[HSE06 hybrid DFT] MgCd₆ZnSe₈ in I4̄m2, neutral Se vacancy (next to 3 Cd and 1 Mg), periodic cell with 32 atoms: calculated widest band gap in the vicinity of the Fermi level = 1.933 eV, calculated energy separation between the highest filled and lowest empty states = 1.933 eV
[SCAN] KNa2LaCl6 in R3, neutral Cl vacancy (site 2 of 2), 30-atom cell: calculated widest band gap in the vicinity of the Fermi level = 4.313 eV, calculated energy separation between the highest filled and lowest empty states = 0.570 eV
[HLE17] ZrS2I2, Br substituting for I in a sheet, 1 in 12: calculated widest band gap in the vicinity of the Fermi level = 1.712 eV, calculated energy separation between the highest filled and lowest empty states = 1.712 eV
[DFT-LDA] TiS3 in P21/m, Lu substituting for Ti, 1 in 8: calculated widest band gap in the vicinity of the Fermi level = 0.250 eV, calculated energy separation between the highest filled and lowest empty states = 0.000 eV; vs lab value: undoped TiS3 (P21/m): band gap = 1.3 eV
[HSE06 hybrid DFT] Cd₄Zn₄S₇Se in P3m1, Ga-on-Zn substitution (site 3 of 4), 1 in every 12 substituted: calculated widest band gap in the vicinity of the Fermi level = 1.525 eV, calculated energy separation between the highest filled and lowest empty states = 0.000 eV
[r2SCAN meta-GGA] Cs₂PtH₄ in P4₂/mnm, Ag-on-Pt substitution, 1 in every 4 substituted: calculated widest band gap in the vicinity of the Fermi level = 2.091 eV, calculated energy separation between the highest filled and lowest empty states = 0.570 eV
[r²SCAN+D3(BJ)] W₂S₃Se in Imm2, neutral H interstitial, periodic cell with 24 atoms: calculated widest band gap in the vicinity of the Fermi level = 0.696 eV, calculated energy separation between the highest filled and lowest empty states = 0.000 eV
[HISS] RuAl2 in I4/mmm: calculated widest band gap in the vicinity of the Fermi level = 0.731 eV, calculated energy separation between the highest filled and lowest empty states = 0.731 eV; vs lab value: RuAl2 (Fddd): band gap = 0.3 eV (polycrystal, 95% dense, Arrhenius fit of resistivity above 500 K)
[r²SCAN+D3(BJ)-ATM] sodium hexafluorozirconate(IV) in P3̄1m, neutral Zr self-interstitial, periodic cell with 27 atoms: calculated widest band gap in the vicinity of the Fermi level = 5.102 eV, calculated energy separation between the highest filled and lowest empty states = 0.371 eV
[mTASK] Mn₂GeI₆ in P3̄1m, neutral Cu interstitial, periodic cell with 27 atoms (remark: not the ground state): calculated widest band gap in the vicinity of the Fermi level = 1.613 eV, calculated energy separation between the highest filled and lowest empty states = 0.745 eV
[GGA-PBEsol] ilmenite-type ZnGeO3 in R-3, Bi substituting for Zn, 1 in 8: calculated widest band gap in the vicinity of the Fermi level = 1.837 eV, calculated energy separation between the highest filled and lowest empty states = 0.000 eV
[HSE06 hybrid DFT] MgZn₂Se₃ in I4̄m2, Cu-on-Mg substitution, 20% Cu doping: calculated widest band gap in the vicinity of the Fermi level = 1.812 eV, cell spin magnetic moment = 1 μB, maximum site-projected spin moment = 0.456 μB
[r2SCAN meta-GGA] zinc(II) bromide in I4̄2d: calculated widest band gap in the vicinity of the Fermi level = 3.897 eV, calculated energy separation between the highest filled and lowest empty states = 3.897 eV
[r2SCAN meta-GGA] LaLuSc₂O₆ in Imm2, Mg-on-Sc substitution, 1 in every 6 substituted: calculated widest band gap in the vicinity of the Fermi level = 4.498 eV, calculated energy separation between the highest filled and lowest empty states = 0.000 eV
[DSH] CdHgTe₂ in P2₁/c: calculated widest band gap in the vicinity of the Fermi level = 1.452 eV, calculated energy separation between the highest filled and lowest empty states = 1.452 eV
[vdW-DF-cx] Mg2CdZnO4 in I-42m, Bi substituting for Cd, 1 in 8: calculated widest band gap in the vicinity of the Fermi level = 1.390 eV, calculated energy separation between the highest filled and lowest empty states = 0.000 eV
[DFT-LDA] Rb₂GeAs₂ in Ibam, Sb-on-As substitution, 1 in every 12 substituted: calculated widest band gap in the vicinity of the Fermi level = 0.536 eV, calculated energy separation between the highest filled and lowest empty states = 0.536 eV
[r2SCAN meta-GGA] Sb₂Se₂Te in R3̄m, Ge-on-Te substitution, 1 in every 7 substituted: calculated widest band gap in the vicinity of the Fermi level = 0.447 eV, calculated energy separation between the highest filled and lowest empty states = 0.000 eV
[HSE06 hybrid DFT] wolframite-type nickel tungsten oxide (remark: not the ground state): calculated widest band gap in the vicinity of the Fermi level = 3.440 eV, calculated energy separation between the highest filled and lowest empty states = 3.440 eV, maximum site-projected spin moment = 1.731 μB; vs lab value: band gap = 2.97 eV (wolframite), ordered moment = 2.25 μB (for Ni, by neutron diffraction, on a single crystal)
[PBE0] LiSr₂AgO₄ in P4/mmm: calculated widest band gap in the vicinity of the Fermi level = 2.942 eV, calculated energy separation between the highest filled and lowest empty states = 2.942 eV
[RS-DDH] Cs₂TeI₄ in I4/mmm, neutral I vacancy, periodic cell with 28 atoms: calculated widest band gap in the vicinity of the Fermi level = 2.444 eV, calculated energy separation between the highest filled and lowest empty states = 2.444 eV, cell spin magnetic moment = 1 μB, maximum site-projected spin moment = 0.474 μB
[HSE06+D3(BJ)] LaHBr₂ in P6₃/mmc, neutral La vacancy, periodic cell with 32 atoms: calculated widest band gap in the vicinity of the Fermi level = 2.114 eV, calculated energy separation between the highest filled and lowest empty states = 2.114 eV, cell spin magnetic moment = 1 μB, maximum site-projected spin moment = 0.223 μB
[GGA-PBEsol] SnTiO₃ in Pm, Ag-on-Sn substitution, 1 in every 6 substituted: calculated widest band gap in the vicinity of the Fermi level = 0.716 eV, calculated energy separation between the highest filled and lowest empty states = 0.000 eV; vs lab value: undoped SnTiO3 (R-3): band gap = 1.82 eV (powder, diffuse reflectance)
[DD-RSH-CAM] CsGaH4 in Pnma, neutral Ga vacancy, 48-atom cell: calculated widest band gap in the vicinity of the Fermi level = 5.684 eV, calculated energy separation between the highest filled and lowest empty states = 1.944 eV, cell spin magnetic moment = 1 μB, maximum site-projected spin moment = 0.014 μB